Calculations on monoclinic Mo3Te2Se4 [C2/c] with r2SCAN+rVV10 yield a density of 7.04 g/cc, an E_compound − E_competing phases of 11 meV/atom and a cohesion energy of 4.35 eV per atom. With a learned potential, quasi-harmonic to first order, on a structure that the potential relaxed and DFT didn't, we obtain for cubic FeCo2Ge [Fm-3m] a linear thermal expansion coefficient α_c at room temperature calculated with a machine learning interatomic potential of 9.6 ppm/°C. With DFT (r2SCAN), we obtain for the (02-27) surface of Ba3Sc4O9 [R-3] (remark: perhaps lowered by a distortion) an E_surf of 1.1 J/m^2. Calculations on orthorhombic Ge3Te2S6 [Cccm] with r2SCAN+rVV10 yield a ΔE_f of -0.3 eV per atom. Calculations on triclinic Al4Na2O7 [P-1] with DFT (PBEsol) yield a calculated bandgap of 3.9 eV. Calculations on hexagonal ScTlSe2 [P6_3/mmc] (temperature: 300) with DFT (r2SCAN) yield a highest principal lattice thermal conductivity (LTC) at room temperature from an r2SCAN phonon BTE calculation of 1.91 W/m·K, a Tr(κ_L)/3 of the isotopically pure material at room temperature (BTE, r2SCAN functional) of 1.63 W/m·K, a Γ_4ph/Γ_total of heat-carrying phonons at room temperature (r2SCAN, BTE) of 21.0 %, a mean free path above which phonons carry half of the heat at room temperature (Boltzmann transport, r²SCAN) of 4.8 nm, a κ_ph,a (300 K, r2SCAN BTE) of 1.91 W/m·K and a b-axis κ_l at room temperature obtained by solving the BTE with the r²SCAN functional of 1.91 W/m·K. Calculations on NiAs-type vanadium monotelluride with r2SCANh yield a net spin moment of 0.0 Bohr magnetons per atom. With AMSET without the carriers' screening of phonons (r2SCAN's bands fitted to HSE06's, with spin-orbit coupling), we obtain for rock-salt PbTe [Fm-3m] a μ_p at room temperature from AMSET of 854 cm2/V·s, an AMSET power factor S²σ at optimal hole doping at room temperature of 45.3 μW/(cm K²), an AMSET thermopower at room temperature for 10¹⁹ cm⁻³ hole doping of 124 μV K⁻¹, a peak p-type ZT at room temperature with an assumed lattice thermal conductivity of 0.36, an AMSET hole mobility along the second-best axis at room temperature of 854 cm2/V·s and a hole POP scattering rate at room temperature (undoped crystal) of 32.0 per ps. Experiment gives it a hole mobility of 750 cm²/(V s) (single crystal, 295 K, Hall mobility, Hall effect).